Calculated properties

formula; symmetry; experiment; method; result
cubic CeO₂; -; bulk modulus = 202 GPa (cubic fluorite, high-pressure powder XRD); RPBE; bulk modulus K 160 GPa
Na₂IrO₃; No. 12; -; optB86b-vdW; average volume per atom 11.4 Å³/atom
spinel MnCr₂S₄; No. 227; -; HSEsol; calculated bandgap energy 1.89 eV
EuIrGe3; I4mm; -; r2SCAN0; formation energy from the elements -0.64 eV per atom